BSiPN₄ (space group R3), +4.5% (101̄0) biaxial strain; HSE06; theoretical lowest direct band-gap energy E_dir: 5.642 eV
KRbAl2Te4 (space group P2/m); GW (G₀W₀@HSE06); theoretical lowest direct band-gap energy E_dir: 3.409 eV
PbSiO4 (space group Cmmm); HSE06; theoretical lowest direct band-gap energy E_dir: 1.683 eV
In₂ScAlAs₄ (space group R3m); r2SCAN; theoretical lowest direct band-gap energy E_dir: 1.240 eV
cadmium hafnate (space group Cmcm); DD-r2SCANH; theoretical lowest direct band-gap energy E_dir: 5.084 eV
TiO2 (space group Pna21); WC; theoretical lowest direct band-gap energy E_dir: 3.343 eV [measured: TiO2 (anatase, I41/amd): smallest direct gap = 3.5 eV]
1T-HfSe2 (space group P-3m1); HSE06; theoretical lowest direct band-gap energy E_dir: 2.245 eV [measured: smallest direct gap = 2.02 eV (1T, reflectivity)]
SrSe₃ (space group P4̄2₁m), in the SrS₃ lattice; PBEsol+D3; theoretical lowest direct band-gap energy E_dir: 1.062 eV